formula & symmetry & case & functional & remark & result & experimental value \\
\hline
CuPt-ordered GaAlAs2 & R3m & at 2 GPa & GLLB-SC & - & calculated lowest direct band-gap energy E_dir 1.740 eV & - \\
AlBiSe3 & R-3c & - & DFT-PBEsol & - & mean atomic volume 23.1 Å³/atom & - \\
Co5Ge2Ru2Si2 & P3m1 & - & MACE-MPA-0 (machine-learned potential) & - & frequency of the lowest Γ-point optical mode (negative values denote imaginary frequencies) 60.72 cm^-1 & - \\
AgOSeY & R3m & - & DFT-PBEsol & - & E_f -1.66 eV atom⁻¹ & - \\
ordered Si0.5Ge0.25Sn0.25 & P-4m2 & (110) biaxial strain, ε = +1% & GFN1-xTB (tight binding) & - & frequency of the lowest Γ-point optical mode (negative values denote imaginary frequencies) 41.76 cm^-1 & - \\
1T-Te2Ti & P-3m1 & (0001) biaxial strain, ε = -2.4% & r²SCAN+D3(BJ) & - & strain along the (0001) plane normal 2.285 % & - \\
Pt4Si3Ti & Pm & (010) biaxial strain, ε = -1.6% & DFT-PBEsol & - & N(E) within ~0.2 eV of EF 0.380 states/eV per atom; strain energy Es 1.539 meV per atom; average in-plane stress (tensile positive) -1.023 GPa & - \\
Al2Nb & I4/mmm & at p = 9 GPa & DFT-PBE & - & calculated band gap 0.00 eV & - \\
GeO8SiTi2 & Imm2 & - & DFT (r2SCAN) & - & mean atomic volume 9.5 Å³/atom & - \\
CsCl-type CsI & - & (110) biaxial strain, ε = -1.2% & DFT-PBE & - & mean atomic volume 50.2 Å³/atom & unstrained CsI (Pm-3m): volume 47.62 Å³/atom (diffraction) \\
ordered CdSe0.75Te0.25 & Pmm2 & at the lattice parameters of Hg4Se3Te & PET-MAD-S 1.6 (machine-learned potential) & - & Voigt–Reuss–Hill shear modulus 14.74 GPa; E_VRH 39.30 GPa; ν (Hill average) 0.333; vL (polycrystal) 3.297 km/s; polycrystalline transverse sound velocity 1.649 km/s; Debye temperature (elastic) 175.0 K & - \\
AsLi2MgO8PSr & P3 & - & DFT-PBEsol & doubtful & orientationally averaged effective hole mass (harmonic average) 5.686 m₀ & - \\
GeNb2Si7W2 & Pm & - & MACE-MPA-0 (machine-learned potential) & - & Voigt–Reuss–Hill shear modulus 150.7 GPa; E_VRH 370.9 GPa & - \\
ordered In0.5Ga0.5S & R3m & - & PBEsol+D3(BJ) & - & electron effective mass 0.15 m₀ & - \\
Nb2PtS10Sn2 & Cm & +4.5% shear, axes [001] and [010] & PBE0@PBE & doubtful: the cells may differ in a second way, such as a distortion that only some of them made, so their differences needn't come from the stated change & calculated band gap 1.12 eV & - \\
Ga2NaZn2 & I4/mmm & - & optB88-vdW & doubtful: it includes the strain energy of another functional's geometry & E_f -0.03 eV atom⁻¹ & - \\